GFN1-xTB (tight binding) run on monoclinic Pb6CdZnSe8 [#10], -3% biaxial strain in the (001) plane finished: atomic volume = 24.8 A^3/atom
DFT (PBEsol) run on monoclinic HfVO4 [#14] finished: atomic volume = 11.0 A^3/atom
AM05 run on triclinic ordered Hf0.25Zr0.75S2 [#1] finished: atomic volume = 19.7 A^3/atom
PET-OMat-S (machine-learned potential) run on CsCl-type TaMo finished: atomic volume = 16.8 A^3/atom
rigid-ion Morse (force field) run on rhombohedral Sc2O3 [#167], +2% uniaxial strain along [0001] finished: atomic volume = 11.8 A^3/atom [experiment: unstrained Sc2O3 (Ia-3): volume = 11.89 Å³/atom (296 K, diffraction)]
DFT (PBE) run on Cd4SeTe3 [P-4m2] finished: atomic volume = 34.3 A^3/atom
optB88-vdW run on NbWS2Se2 [P-6m2], +1% biaxial strain in the (0001) plane finished: atomic volume = 20.8 A^3/atom
PET-MAD-S 1.6+D3(BJ) (machine-learned potential) run on monoclinic AgH4GaO4 [#10] finished: atomic volume = 9.0 A^3/atom
EAM (force field) run on tetragonal Co2Cu2Al [#139] finished: atomic volume = 12.4 A^3/atom
DFT (PBEsol) run on tetragonal TiRuIrAl [#99], at 3 GPa finished: atomic volume = 13.7 A^3/atom
DFT (PBEsol) run on rhombohedral Li4Fe3CoO8 [#166] finished: atomic volume = 8.6 A^3/atom
DFT (r2SCAN) run on cubic Nb6CoCu [#200], -1.6% uniaxial strain along [001] finished: atomic volume = 16.2 A^3/atom
PET-MAD-S 1.6+D3(BJ) (machine-learned potential) run on Mg7S4Se3 [R3m] finished: atomic volume = 23.8 A^3/atom
DFT (LDA) run on rhombohedral ordered Ga1.5Al0.5O3 [#146], -1% biaxial strain in the (0001) plane finished: atomic volume = 9.1 A^3/atom
AM05 run on orthorhombic HgCuMgO3 [#25], at 12 GPa finished: atomic volume = 10.3 A^3/atom
DFT (LDA) run on CO2 [P6422] finished: atomic volume = 7.9 A^3/atom [experiment: CO2 (Pa-3): volume = 14.82 Å³/atom (150 K, diffraction)]
DFT (PBEsol) run on trigonal LiAlO2 [#156] finished: atomic volume = 10.0 A^3/atom [experiment: LiAlO2 (P41212): volume = 10.43 Å³/atom (345 K, diffraction)]
PBE+U run on AlB2-type HfB2 [P6/mmm] finished: atomic volume = 9.9 A^3/atom [experiment: volume = 9.90 Å³/atom (diffraction)]
DFT (PBEsol) run on rhombohedral Pb5P [#155] finished: atomic volume = 27.2 A^3/atom
PBE+D3(BJ) run on trigonal ordered AlSe0.5S0.5 [#156], +1.6% biaxial strain in the (0001) plane finished: atomic volume = 23.4 A^3/atom
GFN1-xTB (tight binding) run on trigonal In3P2As [#156], -1% biaxial strain in the (0001) plane finished: atomic volume = 26.7 A^3/atom
DFT (PBEsol) run on rock-salt LaP finished: atomic volume = 26.8 A^3/atom [experiment: volume = 27.34 Å³/atom (diffraction)]
PBE+D3(BJ) run on monoclinic InNbP2Cl2 [#10] finished: atomic volume = 22.0 A^3/atom
DFT (LDA) run on tetragonal BaZrAg2Sb4 [#99] finished: atomic volume = 24.7 A^3/atom